1. rutile germanium dioxide (#136), +1.5% strain applied along the [110] axis: PET-OMat-S (machine-learned potential) (remark: without LO-TO splitting) top optical phonon 767 cm⁻¹ [measured: unstrained GeO2 (rutile-type, P42/mnm): highest zone-centre phonon 873 cm⁻¹ (300 K, micro-Raman spectroscopy)]
2. HfZrNbN3 (#107), (001) plane strained biaxially by +3%: GGA-PBEsol (remark: doubtful) longest distance from Zr to its first shell of neighbours 2.306 Å
3. GeTeO4 (#65): PET-MAD-S 1.6 (machine-learned potential) volume 12 Å³ per atom
4. gold(I) sulfide (#224): HSE06 calculated smallest direct gap 2.933 eV